{"formula": "tin diselenide (SnSe₂)", "sg": "I4̄2d", "case": "(110) surface plane, slab thickness = 22.3 Å", "xc": "PW91", "calculated band gap [eV]": 1.07, "observed": "bulk SnSe2 (P-3m1): band gap = 1.2 eV (300 K, optical absorption)"}
{"formula": "MnNi2Cl6", "sg": "C2/m", "case": "sheet, 2 layers", "xc": "vdW-DF-cx", "calculated band gap [eV]": 0.54}
{"formula": "HfZr₂TiO₈", "sg": "I4̄", "xc": "WC", "calculated band gap [eV]": 3.38}
{"formula": "(110)-oriented CsCl-type ruthenium monosilicide surface", "case": "slab thickness = 6.1 Å", "xc": "LDA", "calculated band gap [eV]": 0.00, "observed": "bulk RuSi (P213): band gap = 0.31 eV (activated resistivity)"}
{"formula": "gallium antimonide (GaSb)", "sg": "I4̄m2", "case": "(100) surface plane, slab thickness = 8.2 Å", "xc": "r2SCAN+D3(BJ)", "calculated band gap [eV]": 0.00, "observed": "bulk GaSb (sphalerite, F-43m): band gap = 0.72 eV"}
{"formula": "4H-tin disulfide", "sg": "P6₃mc", "case": "sheet, 3-layer stack", "xc": "HSE06@PBE", "calculated band gap [eV]": 2.15, "observed": "bulk SnS2 (4-layer polytype, P63mc): band gap = 2.22 eV (optical absorption)"}
{"formula": "rocksalt strontium oxide", "xc": "r²SCAN", "calculated band gap [eV]": 3.76, "observed": "band gap = 5.7 eV"}
{"formula": "(001)-oriented β-molybdenum digermanide surface", "case": "slab thickness = 4.1 Å", "xc": "PBE", "calculated band gap [eV]": 0.00, "observed": "bulk MoGe2 (phase not stated): band gap = 0 eV (metallic, no gap)"}
{"formula": "ordered MoTe₁.₅S₀.₅", "sg": "Cm", "xc": "HSE06@PBE", "calculated band gap [eV]": 1.04}
{"formula": "ordered Hf₀.₅Zr₀.₅Se₂", "sg": "C2/m", "case": "sheet, 2-layer stack", "xc": "HSE06@PBE", "calculated band gap [eV]": 1.10}
{"formula": "(101̄0)-oriented AuCuSn₂ surface", "sg": "P3̄m1", "case": "slab thickness = 3.7 Å", "xc": "RPBE", "calculated band gap [eV]": 0.00}
{"formula": "GeTe", "sg": "Pnma", "case": "(100) surface, 12.0 Å film", "xc": "PBE", "calculated band gap [eV]": 0.71, "observed": "bulk GeTe (R3m): optical gap = 0.5 eV"}
{"formula": "indium monoselenide (InSe)", "sg": "Pnnm", "case": "(001) surface plane, slab thickness = 4.1 Å", "xc": "HSE06@PBE", "remark": "doubtful", "calculated band gap [eV]": 1.80, "observed": "bulk InSe (phase not stated): band gap = 1.3 eV (300 K)"}
{"formula": "La₂Pd₄CdPb", "sg": "P3̄m1", "xc": "PBEsol", "calculated band gap [eV]": 0.00}
{"formula": "(100)-oriented rutile tungsten dioxide surface", "case": "slab thickness = 7.5 Å", "xc": "WC", "calculated band gap [eV]": 0.00}
{"formula": "(110)-oriented Ti₄CN₃ surface", "sg": "P4/mmm", "case": "slab thickness = 4.3 Å", "xc": "LDA", "calculated band gap [eV]": 0.00}
{"formula": "Ga₂AlAsN₂", "sg": "Pm", "xc": "HSE06", "remark": "doubtful: the cells may differ in a second way, such as a distortion that only some of them made, so their differences needn't come from the stated change", "calculated band gap [eV]": 0.00}
{"formula": "Pb2SSe", "sg": "R-3m", "xc": "PBEsol", "calculated band gap [eV]": 0.35, "observed": "PbS0.5Se0.5 (alloy, Fm-3m): band gap = 0.33 eV (300 K)"}
{"formula": "mercuric sulfate (HgSO₄)", "sg": "Pmn2₁", "case": "sheet, 2-layer stack", "xc": "HSE06@PBE", "calculated band gap [eV]": 3.68, "observed": "bulk HgSO4 (Pmn21): band gap = 4.13 eV (298 K, UV-Vis-NIR transmittance)"}
{"formula": "Ga3AlP3As", "sg": "Cm", "case": "(010) surface, 7.9 Å film", "xc": "HSE06@PBE", "calculated band gap [eV]": 1.96}
{"formula": "(100)-oriented Ca₂Au₂Pb surface", "sg": "P4/mbm", "case": "slab thickness = 4.0 Å", "xc": "PBEsol", "calculated band gap [eV]": 0.00}
{"formula": "ordered GaP₀.₅As₀.₅", "sg": "C2/m", "xc": "HSE06@PBE", "calculated band gap [eV]": 1.04, "observed": "GaP0.5As0.5 (alloy, F-43m): band gap = 2.0 eV (300 K)"}
{"formula": "ordered PtSe₁.₅Te₀.₅", "sg": "P3m1", "case": "sheet, 2-layer stack", "xc": "PBE", "calculated band gap [eV]": 0.00}
{"formula": "SrFI", "sg": "P4/nmm", "xc": "HSE06@PBE", "calculated band gap [eV]": 5.26}
{"formula": "WMoGe4", "sg": "Cmme", "case": "(110) surface, 8.1 Å film", "xc": "PBEsol", "calculated band gap [eV]": 0.00}
{"formula": "(112̄0)-oriented BaCd₂P₂ surface", "sg": "P3̄m1", "case": "slab thickness = 4.5 Å", "xc": "HSE06@PBE", "calculated band gap [eV]": 1.66, "observed": "bulk BaCd2P2 (P-3m1): band gap = 1.46 eV (powder, photoluminescence)"}
{"formula": "(001)-oriented WTiO₄ surface", "sg": "P2₁/c", "case": "slab thickness = 7.5 Å", "xc": "optB88-vdW", "calculated band gap [eV]": 0.00}
{"formula": "(001)-oriented Cd₂P₃Cl surface", "sg": "C2/c", "case": "slab thickness = 11.3 Å", "xc": "HSE06@PBE", "calculated band gap [eV]": 0.42, "observed": "bulk Cd2P3Cl (C2/c): band gap = 1.87 eV (powder)"}
{"formula": "(100)-oriented tetragonal zirconia surface", "case": "slab thickness = 9.0 Å", "xc": "PBEsol", "calculated band gap [eV]": 3.04, "observed": "bulk ZrO2 (tetragonal, P42/nmc): band gap = 5.8 eV"}
{"formula": "(001)-oriented delta′-dititanium nitride surface", "case": "slab thickness = 4.4 Å", "xc": "BLYP", "calculated band gap [eV]": 0.00}
{"formula": "orthorhombic tridymite (silica)", "sg": "C222₁", "case": "(110) surface plane, slab thickness = 13.0 Å", "xc": "HSE06@PBE", "calculated band gap [eV]": 3.68, "observed": "bulk SiO2 (hexagonal, P3121): band gap = 8.9 eV (direct)"}
{"formula": "lead selenide (PbSe)", "sg": "Cmcm", "case": "sheet, layer count 1", "xc": "LDA (VWN)", "calculated band gap [eV]": 1.16, "observed": "bulk PbSe (halite, Fm-3m): band gap = 0.27 eV"}